DFT results

Compound & Symmetry & Case & Method & Remark & Result & observed \\
\hline
Mg₂AgGaTe₃Se & No. 8 & - & LMBJ & doubtful & average electron effective mass 0.22 m_e & - \\
GdAlH₆ & No. 166 & lattice parameters set to PrAlH₆ values & PBEsol+SOC & - & maximum spin magnetic moment on a single atom 6.724 μB; largest absolute orbital contribution to an atom's magnetic moment 0.031 μB & - \\
BaRhRuSn₂ & No. 129 & - & SCAN & - & reflectance at 589 nm 57.37 %; extinction coefficient k at 589 nm 3.226; n at 193 nm 1.815; extinction coefficient k at 193 nm 1.621 & - \\
TiWIrCu & Pm & - & r2SCAN+rVV10 & - & calculated band-gap energy 0.00 eV & - \\
Cd2SnMgO4 & Imm2 & - & LDA & doubtful: it relaxed to a cell whose proportions differ from the given one's by over 8% & heat of formation -1.49 eV/atom & - \\
Hf₂VIn & No. 123 & -0.5% (001) biaxial strain & r2SCAN+rVV10 & - & atomic volume 19.4 Å3/atom & - \\
FeTa2O6 & P42/mnm & - & PBEsol & - & maximum spin magnetic moment on a single atom 3.558 μB & ordered moment = 4.08 μB (for Fe) \\
CaVSe₃ & No. 62 & - & PBEsol & - & magnetic moment per atom 0.20 μB per atom & - \\
elemental nitrogen (N) & No. 71 & pressurized to 1.5 GPa & HSE06+D3 & - & calculated band-gap energy 9.12 eV & N2 (Pa-3): optical gap = 8.5 eV (film, 6 K, VUV absorption) \\
KLaHf₂O₆ & No. 38 & - & SCAN & - & average electron effective mass 0.62 m_e & - \\
K₂H₂Te & No. 15 & - & PET-OMat-S (machine-learned potential) & - & incompressibility 13 GPa & - \\
Cd₆SSe₂Te₃ & No. 25 & - & PBEsol & without LO-TO splitting & highest optical phonon frequency at Γ 260 cm-1 & - \\
BaLaNO & R3m & -1.6% biaxial strain in the (0001) plane & PBEsol & - & atomic volume 19.0 Å3/atom & - \\
SrAu₃Ni₂ & No. 191 & - & LDA & - & magnetic moment per atom 0.00 μB per atom & - \\
Nb3W3Mo2 & Cmm2 & +1% uniaxial strain along [100] & PBEsol & - & atomic volume 16.3 Å3/atom & - \\
PbGe₃ & No. 156 & - & PET-OMAD-S (machine-learned potential) & - & heat of formation 0.12 eV/atom & - \\
Ti₃Mo₄ & No. 139 & +0.8% (001) biaxial strain & PBEsol & - & atomic volume 15.7 Å3/atom & - \\
MnFe & P6mm & - & MEAM (force field) & - & atomic volume 12.2 Å3/atom & - \\
Cs₂RbKCd₄P₄ & No. 12 & +1% (010) biaxial strain & HSE06 & - & calculated lowest direct bandgap 0.937 eV & - \\
Mg₃P₂O₈ & No. 64 & -2% (001) biaxial strain & r2SCAN & - & atomic volume 9.5 Å3/atom & unstrained Mg3P2O8 (P21/c): volume = 12.18 Å³/atom (diffraction) \\
carbon diselenide (CSe₂) & No. 136 & pressurized to 2 GPa & rVV10 & - & calculated band-gap energy 1.36 eV & - \\
CsKLaBiTe₄ & No. 10 & - & r2SCAN+D3(BJ) & doubtful & average electron effective mass 0.26 m_e & - \\
SrRh₆Sn₃As & No. 187 & strained +6.75% in shear between [112̄0] and [11̄00] & r2SCAN & - & electronic density of states near the Fermi level (within about 0.4 eV) 0.431 states/eV per atom; strain-induced change in total energy 15.58 meV/atom; shear stress 4.122 GPa & - \\
Nb2WMo6 & C2/m & - & SevenNet-l3i5 (machine-learned potential) & without LO-TO splitting & highest optical phonon frequency at Γ 229 cm-1 & - \\